Calculated properties

1. alpha-V2O5 (Pmmn), (100) surface, 8.8 Å film: vdW-DF3-opt2 computed Eg (direct) 1.539 eV; vs experiment: bulk V2O5 (Pmmn): smallest direct gap 2.3 eV (powder, diffuse reflectance)